Calculated properties

| Crystal | Space group | experiment | Method | Remark | Result |
|---|---|---|---|---|---|
| orthorhombic Cd2TiO4 | Pbam | - | HSE06 | - | calculated least direct gap 3.10 eV; calculated band gap with spin-orbit coupling 3.09 eV |
| orthorhombic Bi3AlO6 | Cmc21 | - | HSE06 | - | calculated least direct gap 4.02 eV |
| rhombohedral Y4Ti3SnO14 | R-3m | - | r²SCAN | - | calculated least direct gap 3.54 eV |
| trigonal Ca2Bi2Se5 | P-3m1 | - | HSE06 | - | calculated least direct gap 1.86 eV; density 5.64 g/cm³; energy above competing phases 13 meV/atom |
| tetragonal NaPrO2 | I41/amd | - | HSE06 | 4f levels left out | calculated least direct gap 4.78 eV |
| orthorhombic Sc2TeS2 | Fddd | - | HSE06 | - | calculated least direct gap 0.68 eV; calculated band gap with spin-orbit coupling 0.62 eV |
| orthorhombic Y3CoO6 | Cmc21 | - | HSE06 | - | calculated least direct gap 3.33 eV |
| cubic In2Ti2O7 | Fd-3m | - | HSE06 | - | calculated least direct gap 2.28 eV; calculated band gap with spin-orbit coupling 2.06 eV; density 5.96 g/cm³; energy above competing phases 126 meV/atom |
| tetragonal Ra3Ga2O6 | I4/mmm | - | r²SCAN | - | calculated least direct gap 1.57 eV |
| Cu2Al2Se3S | C2 | - | HSEsol | - | calculated least direct gap 2.47 eV; calculated band gap with spin-orbit coupling 2.44 eV; density 4.57 g/cm³; energy above competing phases 4 meV/atom |
| tetragonal AlAsO4 (aluminum orthoarsenate) | I-4 | - | HSE06 | - | calculated least direct gap 6.69 eV |
| cubic CdPo (cadmium polonide) | F-43m | - | HSE06 | - | calculated least direct gap 0.14 eV; calculated band gap with spin-orbit coupling 0.00 eV |
| orthorhombic Mg3MoN4 | Pmn21 | - | HSE06 | - | calculated least direct gap 4.33 eV |
| tetragonal MgMn5O8 | I-4m2 | - | HSE06 | - | calculated least direct gap 2.96 eV; density 4.58 g/cm³; energy above competing phases 2 meV/atom |
| orthorhombic NaLi2BO3 | Pmmn | - | HSE06 | - | calculated least direct gap 6.39 eV |
| cubic IrPS | P213 | - | HSE06 | - | calculated least direct gap 3.18 eV; calculated band gap with spin-orbit coupling 2.65 eV |
| HfGeO4 | I41/a | - | HSE06 | - | calculated least direct gap 6.40 eV |
| HfTe4 | P21/m | - | HSE06 | - | calculated least direct gap 0.76 eV; density 6.17 g/cm³; energy above competing phases 15 meV/atom |
| monoclinic Sr2(O2)F2 | C2/m | - | HSE06 | - | calculated least direct gap 5.84 eV; calculated band gap with spin-orbit coupling 5.47 eV |
| β-triberyllium dinitride | - | Be3N2 (Ia-3): band gap 3.8 eV (film, ellipsometry) | HSE06 | - | calculated least direct gap 6.17 eV |
| hexagonal Ba3SrTa2O9 | P63/mmc | - | HSE06 | - | calculated least direct gap 5.49 eV |
| hexagonal La2I3Cl3 | P-6 | - | HSE06 | - | calculated least direct gap 3.85 eV; calculated band gap with spin-orbit coupling 3.55 eV |
| tetragonal SmVO4 (samarium orthovanadate) | I41/amd | - | HSE06 | 4f levels left out | calculated least direct gap 4.60 eV |
| orthorhombic Zn3N4Te | Pmn21 | - | r²SCAN | - | calculated least direct gap 0.84 eV |
| tetragonal ZnBeGe2N4 | I-4 | - | HSE06 | - | calculated least direct gap 3.86 eV; calculated band gap with spin-orbit coupling 3.86 eV |
| Er2Hf2O7 | Fd-3m | - | HSE06 | 4f levels left out | calculated least direct gap 4.46 eV; calculated band gap with spin-orbit coupling 4.38 eV |
| palmierite-type Ba3Nb2O8 | - | - | HSE06 | - | calculated least direct gap 6.22 eV |
| tetragonal In2GeS | I-42d | - | HSE06+D3 | - | calculated least direct gap 0.81 eV; calculated band gap with spin-orbit coupling 0.79 eV; density 5.19 g/cm³; energy above competing phases 74 meV/atom |
| orthorhombic BaCaSi | Pnma | - | HSE06 | - | calculated least direct gap 0.66 eV |
| tetragonal Al2TeSe4 | I4/m | - | HSE06 | - | calculated least direct gap 2.58 eV |
| As2O5 | P41212 | As2O5 (amorphous): density 4.32 g/cm³ (298 K) | HSE06 | - | calculated least direct gap 3.72 eV; calculated band gap with spin-orbit coupling 3.73 eV; density 4.45 g/cm³; energy above competing phases -130 meV/atom |
| orthorhombic HgZn3Te4 | Pmn21 | - | HSE06 | - | calculated least direct gap 1.58 eV; calculated band gap with spin-orbit coupling 1.28 eV |